Experiment gives Sn3N4 (Fd-3m) a = 9.037 Å (γ, spinel). Within DFT-HSE06, spinel Sn3N4 is found to have a cell parameter a of 8.999 Å. In experiments on PbBi2S4 (Pnma), a = 11.79, b = 14.59, c = 4.1 Å (orthorhombic galenobismutite, Pnam, Pnam setting, X-ray diffraction, on the paper's own axes). Within vdW-DF3-opt2, galenobismutite (PbBi2S4) is found to have a cell parameter a of 11.720 Å, a unit cell dimension b of 4.087 Å and a c of 14.579 Å.